At the MACE-MPA-0+D3(BJ) (machine-learned potential) level, Ga4Al4N7P (space group #8) (+1.2% isotropic strain within the (010) plane) shows a volume per atom of 12.1 Å^3/atom. According to PBEsol, GaAlP2 (space group R3m) (-3% biaxial strain in the (0001) plane) has a volume per atom of 19.9 Å^3/atom. At the PBEsol level, FeCo7 (space group #123) (uniaxial [100] strain of -1.5%) shows a volume per atom of 10.5 Å^3/atom. According to PET-MAD-S 1.6 (machine-learned potential), antifluorite Rb2S (space group Fm-3m) (at 1.5 GPa) has a volume per atom of 36.2 Å^3/atom. Experimentally, Rb2S (Fm-3m) at ambient pressure has a volume of 37.31 Å³/atom (diffraction). At the PET-MAD-S 1.6 (machine-learned potential) level, BaCaHf2O6 (space group #6) (uniaxial [010] strain of +2.25%) shows a volume per atom of 14.4 Å^3/atom. At the LDA level, MgSnO2 (space group P4mm) (at 2 GPa) shows a volume per atom of 15.4 Å^3/atom. According to PET-OMAD-S (machine-learned potential), K3Cl2Br (space group #139) (uniaxial [110] strain of +1%) has a volume per atom of 32.3 Å^3/atom. At the PET-MAD-S 1.6 (machine-learned potential) level, V2O3 (space group R-3m) (+1.6% biaxial strain in the (0001) plane) shows a volume per atom of 18.4 Å^3/atom. Measurements on unstrained V2O3 (R-3c) find a volume of 9.91 Å³/atom (diffraction). At the PBE level, alpha-cesium chloride (space group #221) (-0.75% isotropic strain within the (111) plane) shows a volume per atom of 36.7 Å^3/atom. Experimentally, unstrained CsCl (Pm-3m) has a volume of 34.84 Å³/atom (diffraction). At the PBEsol level, Ir5B4 (space group P63/mmc) shows a volume per atom of 11.0 Å^3/atom. According to r2SCAN+D3(BJ), W2Mo2S3Te5 (space group #6) (uniaxial [100] strain of +1.5%) has a volume per atom of 23.2 Å^3/atom. According to PET-OMat-S (machine-learned potential), Ni5Zn4Ga (space group #83) (uniaxial [001] strain of -1.2%) has a volume per atom of 12.1 Å^3/atom.